[r²SCAN] Ta3WC4 [Pm-3m]: cell volume per atom = 11 Å^3/atom
[r2SCAN+U+rVV10] ilmenite-type MnNaCl3: heat of formation = -1.8 eV per atom; vs experiment: formation enthalpy = -1.86 eV/atom (298 K, solution calorimetry)
[PBE] NaClO2 [C2/c, monoclinic]: cell volume per atom = 16 Å^3/atom
[r2SCAN+rVV10] Cs2InIO6 [R-3m]: calculated smallest direct gap = 0.69 eV
[PBE] Co6ScCe2 [P-3m1, trigonal]: heat of formation = -0.3 eV per atom
[GW (G0W0@r2SCAN)] La2GeI2 [P-3m1, trigonal], start: r²SCAN: calculated band gap = 0.6 eV
[r²SCAN] PaPtGa [F-43m]: net magnetization = 0.0 μB/atom
[r²SCAN] Ca7Gd2O10 [R-3m]: calculated smallest direct gap = 4.16 eV
[HSE06] ThBa2GeO6 [Fm-3m, cubic]: cell volume per atom = 15 Å^3/atom
[PBE] AlEu2LiO4 [P21/m, monoclinic]: calculated band gap = 0.0 eV
[r2SCANh] α-PbF2 [Pnma]: net magnetization = 0.0 μB/atom
[DD-r2SCANH with spin-orbit coupling] vacancy-ordered double perovskite Cs2PtBr6 [Fm-3m]: offset of the lowest direct gap above the band gap computed with DD-r²SCANH = 0.11 eV
[r2SCAN+U] MoFe4Ba3O12 [R3, rhombohedral]: net magnetization = 0.0 μB/atom
[PBE] PtGd2BaO5 [P4/mbm, tetragonal]: net magnetization = 0.0 μB/atom
[r²SCAN] ScFe2B2 [I4/mmm], no spin: heat of formation = -0.3 eV per atom
[HSE06] Cs2MgTe2O6 [P-3m1, trigonal]: calculated band gap = 4.7 eV
[r2SCAN+U] Mn2Sr5O9 [Imm2, orthorhombic]: cell volume per atom = 14 Å^3/atom
[r²SCAN] VRh2Sb [I4/mmm, tetragonal]: calculated band gap = 0.0 eV
[r²SCAN] KMo2Cl7 [C2]: density = 3.18 g/cm^3, decomposition energy (negative if stable) = 15 meV/atom, E_coh = 3.54 eV per atom
[r²SCAN] Cs2ClF2 [I4/mcm]: heat of formation = -2.2 eV per atom
[r²SCAN] SnYLi [Pnma, orthorhombic]: cell volume per atom = 23 Å^3/atom
[PBE] Al4IrCeSi2 [P4/mmm, tetragonal]: maximum local moment m_max = 0.59 Bohr magnetons, saturation magnetic polarisation J_s = 0.00 T, magnitude of the spin polarization at the Fermi level = 0.0 %, FM stabilisation energy against the most favourable competing order = -7 meV per magnetic atom; vs experiment: ordered moment = 1.41 μB (tetragonal KCu4S3 type, for Ce, 3.2 K, neutron powder diffraction)
[r²SCAN] Bi2EuLi3 [P-3m1, trigonal]: cell volume per atom = 24 Å^3/atom
[HSE06] SrTlBr3 [Pnma, orthorhombic]: calculated smallest direct gap = 4.63 eV
[r²SCAN] Zn4NiSr5 [P-1, triclinic]: density = 4.17 g/cm^3, decomposition energy (negative if stable) = 21 meV/atom, E_coh = 2.10 eV per atom, density of states at the Fermi level = 0.68 per eV per atom
[r2SCAN+rVV10] SmTe2 [P4/nmm]: cell volume per atom = 30 Å^3/atom
[PBE] Ti2ON [R-3m, rhombohedral]: compression modulus = 233 GPa
[r²SCAN] Pa2BaO6 [P63/mmc, hexagonal]: cell volume per atom = 15 Å^3/atom
[PBE] CrMnB [Ima2]: net magnetization = 0.0 μB/atom
[r²SCAN] ScNa3O3 [Pm-3m, cubic]: heat of formation = -2.2 eV per atom
[r²SCAN] ordered Cs0.5Rb0.5I [P4/mmm, tetragonal]: heat of formation = -1.7 eV per atom
[r2SCAN+U] Li17Mn7SeO25 [C2]: heat of formation = -2.1 eV per atom